Calculated properties

Calculations on InAl5As6 (P1) with DSH yield a calculated widest gap near the Fermi level of 2.207 eV and a calculated gap between filled and empty levels of 2.207 eV.
With PBEsol0, we obtain for the neutral selenium vacancy (site 2 of 4) in orthorhombic Mg2PbSnSe4 (Pmm2, No. 25) (32-atom cell) a calculated widest gap near the Fermi level of 1.204 eV and a calculated gap between filled and empty levels of 1.204 eV.
With PBEsol, we obtain for the neutral zinc vacancy (site 1 of 3) in orthorhombic Mg2Zn5O7 (Imm2, No. 44) (28-atom cell) (remark: doubtful: the moment doesn't fit the electron count, so bands are partly filled on this k-mesh) a calculated widest gap near the Fermi level of 1.173 eV and a calculated gap between filled and empty levels of 0.000 eV.
When undoped AgAlTe2 (chalcopyrite, I-42d) is measured, the band gap is 2.2 eV. Calculations on an arsenic substitutional on silver in tetragonal silver aluminum telluride (AgAlTe2) (I-42d, No. 122) (1 in 8) with r2SCAN yield a calculated widest gap near the Fermi level of 1.195 eV and a calculated gap between filled and empty levels of 1.195 eV.
Calculations on the neutral magnesium vacancy in tetragonal MgB2S4 (I4/m, No. 87) (56-atom cell) with HSE06 (remark: doubtful: the moment doesn't fit the electron count, so bands are partly filled on this k-mesh) yield a calculated widest gap near the Fermi level of 2.586 eV, a calculated gap between filled and empty levels of 0.000 eV, a net spin moment of the cell of 1.25 μB and a largest spin moment on one atom of 0.143 μB.
Calculations on Se substituting for Te (site 3 of 7) in Cd5Hg2Te7 (Cm) (1 in 21) with HSE06 yield a calculated widest gap near the Fermi level of 0.827 eV and a calculated gap between filled and empty levels of 0.827 eV.
Calculations on orthorhombic CdZnGeO4 (Cmcm, No. 63) with PBEsol yield a calculated widest gap near the Fermi level of 1.218 eV and a calculated gap between filled and empty levels of 1.218 eV.
Calculations on the neutral hydrogen vacancy in cubic CaAgRhH6 (F-43m, No. 216) (72-atom cell) with HSE06 yield a calculated widest gap near the Fermi level of 0.837 eV, a calculated gap between filled and empty levels of 0.825 eV, a net spin moment of the cell of 1 μB and a largest spin moment on one atom of 0.191 μB.
Calculations on triclinic V8O19N (P1, No. 1) with rVV10 (remark: doubtful) yield a calculated widest gap near the Fermi level of 0.880 eV.
With HSE06, we obtain for a tin substitutional on lead in rhombohedral NiPbF6 (R-3, No. 148) (1 in 4) a calculated widest gap near the Fermi level of 3.215 eV, a calculated gap between filled and empty levels of 3.215 eV, a net spin moment of the cell of 8 μB and a largest spin moment on one atom of 1.797 μB.
With CAM-B3LYP, we obtain for a neutral O vacancy (next to 1 Al) in Mg2InAl3O8 (C2/m) (28-atom cell) a calculated widest gap near the Fermi level of 6.589 eV and a calculated gap between filled and empty levels of 6.589 eV.
With HSE06, we obtain for a neutral argon interstitial defect in trigonal NaSrCuF6 (P312, No. 149) (27-atom cell) a calculated widest gap near the Fermi level of 4.558 eV, a calculated gap between filled and empty levels of 3.262 eV, a net spin moment of the cell of 6 μB and a largest spin moment on one atom of 1.222 μB.
Calculations on Br substituting for S (site 1 of 3) in Cu2ZnSnS4 (Pmn21) (1 in 16) with r2SCAN yield a calculated widest gap near the Fermi level of 0.673 eV and a calculated gap between filled and empty levels of 0.034 eV.
Calculations on a silicon substitutional on phosphorus (site 1 of 2) in triclinic BaCoP2O7 (P-1, No. 2) (1 in 12) with HSE06 (remark: doubtful) yield a calculated widest gap near the Fermi level of 2.135 eV.
Calculations on a neutral argon interstitial defect in orthorhombic PtCuPS2 (Cmc2_1, No. 36) (30-atom cell) with HSE06 yield a calculated widest gap near the Fermi level of 0.845 eV and a calculated gap between filled and empty levels of 0.845 eV.
In the lab, undoped CaMg2N2 (trigonal P-3m1) shows a band gap of 3.2 eV (powder, 300 K, diffuse reflectance). With HSE06, we obtain for a phosphorus substitutional on nitrogen in trigonal calcium magnesium nitride (CaMg2N2) (P-3m1, No. 164) (1 in 18) a calculated widest gap near the Fermi level of 2.948 eV and a calculated gap between filled and empty levels of 2.948 eV.
With MS1, we obtain for C substituting for N (site 2 of 2) in B5N3P2 (Imm2) (1 in 21) a calculated widest gap near the Fermi level of 0.456 eV and a calculated gap between filled and empty levels of 0.000 eV.
With DSH, we obtain for a titanium substitutional on scandium in rhombohedral ScBiSe3 (R3m, No. 160) (25% Ti) (remark: doubtful: the run may have ended in a false, metastable or unconverged electronic or spin state) a calculated widest gap near the Fermi level of 0.650 eV and a calculated gap between filled and empty levels of 0.000 eV.
Calculations on triclinic Ge3PO4F3 (P1, No. 1) with PBEsol yield a calculated widest gap near the Fermi level of 4.213 eV and a calculated gap between filled and empty levels of 4.213 eV.
With HSE12s+SOC, we obtain for cubic K4Ta3BiO12 (Im-3m, No. 229) a calculated widest gap near the Fermi level of 2.626 eV and a calculated gap between filled and empty levels of 2.626 eV.
Calculations on a neutral manganese self-interstitial in orthorhombic CaMnOS (Cmc2_1, No. 36) (32-atom cell) with HSE06 (remark: not the ground state) yield a calculated widest gap near the Fermi level of 0.940 eV, a calculated gap between filled and empty levels of 0.940 eV, a net spin moment of the cell of 43 μB and a largest spin moment on one atom of 4.183 μB.
Calculations on trigonal In6Ga2Se7S (P3m1, No. 156) with HSE06+D3(BJ) yield a calculated widest gap near the Fermi level of 1.150 eV and a calculated gap between filled and empty levels of 1.150 eV.
With HSE06, we obtain for an yttrium substitutional on calcium in rhombohedral SrCaPI (R3m, No. 160) (1 in 7) a calculated widest gap near the Fermi level of 2.195 eV and a calculated gap between filled and empty levels of 0.000 eV.
Calculations on NaCd2GaO4 (I-42m) with evGW@r2SCAN yield a calculated widest gap near the Fermi level of 2.193 eV and a calculated gap between filled and empty levels of 2.193 eV.
Calculations on the neutral sulfur vacancy (site 2 of 4) in monoclinic PbSn3S4 (Pm, No. 6) (32-atom cell) with HSE06 yield a calculated widest gap near the Fermi level of 0.839 eV and a calculated gap between filled and empty levels of 0.839 eV.
Calculations on Si substituting for B in Be2BO3F (R-3c) (1 in 6) with GW (G₀W₀@r2SCAN) yield a calculated widest gap near the Fermi level of 5.061 eV and a calculated gap between filled and empty levels of 5.061 eV.
Calculations on RbK2TeH (P4/mmm) with M08-HX yield a calculated widest gap near the Fermi level of 5.502 eV and a calculated gap between filled and empty levels of 5.502 eV.
With GW (G₀W₀@r2SCAN), we obtain for monoclinic Cd3Hg2Se2Te3 (Cm, No. 8) a calculated widest gap near the Fermi level of 0.436 eV and a calculated gap between filled and empty levels of 0.436 eV.
Calculations on a neutral yttrium-on-magnesium antisite in orthorhombic MgY2O4 (Imma, No. 74) (28-atom cell) with LDA yield a calculated widest gap near the Fermi level of 3.583 eV and a calculated gap between filled and empty levels of 0.000 eV.
Experimentally, Cd0.75Hg0.25Te (alloy, F-43m) has an optical gap of 1.15 eV (film, electrodeposited as x = 0.72, annealed at 300 C with Hg loss, optical absorption). Calculations on the neutral cadmium vacancy (site 3 of 3) in trigonal Cd3HgTe4 (P3m1, No. 156) (32-atom cell) with r2SCAN (remark: doubtful: the moment doesn't fit the electron count, so bands are partly filled on this k-mesh) yield a calculated widest gap near the Fermi level of 0.608 eV and a calculated gap between filled and empty levels of 0.000 eV.
Calculations on tetragonal KSb4F13 (I-4, No. 82) with DD-r2SCANH yield a calculated widest gap near the Fermi level of 8.442 eV and a calculated gap between filled and empty levels of 8.442 eV.
In the lab, CdTe (phase not stated) shows a band gap of 1.44 eV (300 K, direct; zincblende and wurtzite not distinguished). Calculations on cinnabar-type CdTe (P3121) with HSE06 yield a calculated widest gap near the Fermi level of 0.863 eV and a calculated gap between filled and empty levels of 0.863 eV.